Crystal  Space group  System  Functional  Volume [Å³ per atom]  observed
defect chalcopyrite cadmium indium telluride  -  -  WC  34.2  volume = 34.10 Å³/atom (diffraction)
monoclinic lanthanum tantalate  -  -  GGA-PBE  14.0  volume = 13.58 Å³/atom (diffraction)
rhombohedral ordered AlAs0.75Sb0.25  R3m  pressure: 8 GPa  SevenNet-0 (machine-learned potential)  22.5  -
rhombohedral GaScO3  R32  -  GGA-PBE  11.0  -